Calculated properties

Crystal & Space group & Case & measured & Functional & V/N [Å^3/atom] \\
\hline
CuSc$_{2}$TiO$_{6}$ & P2$_{1}$/c & - & - & r2SCAN+U & 10.3 \\
AuCl & Cmcm & - & - & r2SCAN+D4 & 24.3 \\
NaLi$_{2}$MoF$_{6}$ & R3 & - & - & r2SCAN+U & 11.7 \\
Ac$_{3}$ThPSe$_{5}$ & Pmn2$_{1}$ & - & - & r2SCAN+rVV10 & 29.3 \\
sulvanite-type Cu$_{3}$NbS$_{4}$ & - & - & volume = 20.80 Å³/atom (294 K, diffraction) & DFT (PBE) & 21.3 \\
CrUO$_{6}$ & C2/c & - & - & r2SCAN+U & 17.6 \\
Ag(AsF$_{6}$)F & Imma & - & Ag(AsF6)F (Pnma): volume = 14.36 Å³/atom (diffraction) & r2SCAN meta-GGA & 15.3 \\
Li$_{6}$CoCl$_{8}$ Suzuki phase & - & - & volume = 17.99 Å³/atom (diffraction) & r2SCAN meta-GGA & 17.8 \\
CsAuBrCl$_{2}$ & I4/mmm & - & - & r2SCAN meta-GGA & 32.3 \\
BaSi & Cmcm & - & volume = 30.97 Å³/atom (diffraction) & r2SCAN meta-GGA & 31.6 \\
alpha-PbF$_{2}$ & Pnma & - & volume = 16.01 Å³/atom (diffraction) & r2SCAN meta-GGA & 17.6 \\
MgGe(BO3)2 & P2/c & - & - & r2SCAN meta-GGA & 8.7 \\
TmAgF$_{4}$ & Cmcm & - & - & r2SCAN meta-GGA & 12.6 \\
Cs$_{2}$Na$_{2}$SiSe$_{4}$ & Ibam & - & - & r2SCAN+rVV10 & 32.0 \\
SrLaFeO$_{4}$ & P4/mmm & - & - & r2SCAN+U & 13.9 \\
CdCl2-type NiI$_{2}$ & - & - & - & r2SCAN+rVV10 & 29.2 \\
HoAl & Pbcm & - & - & r2SCAN meta-GGA & 22.9 \\
KCuBr$_{4}$ & P2$_{1}$/c & - & - & r2SCAN+rVV10 & 29.3 \\
LaCuO$_{3}$ & R$\bar{3}$c & - & volume = 11.54 Å³/atom (diffraction) & r2SCAN+rVV10 & 11.4 \\
CsV$_{4}$Sb$_{12}$ & Im$\bar{3}$ & no spin & - & r2SCAN meta-GGA & 26.1 \\
ErBi$_{2}$O$_{4}$I & P4/mmm & - & volume = 18.07 Å³/atom (diffraction) & r2SCAN+rVV10 & 18.0 \\
GeO$_{2}$ & P$\bar{3}$m1 & - & GeO2 (P42/mnm): volume = 9.23 Å³/atom (diffraction) & r2SCAN+rVV10 & 10.8 \\
β-K$_{2}$AgF$_{4}$ & - & - & K2AgF4 (Cmce): volume = 17.95 Å³/atom (200 K, diffraction) & r2SCAN meta-GGA & 17.3 \\
EuNiIn$_{2}$ & Cmcm & - & volume = 22.41 Å³/atom (diffraction) & r2SCAN meta-GGA & 22.1 \\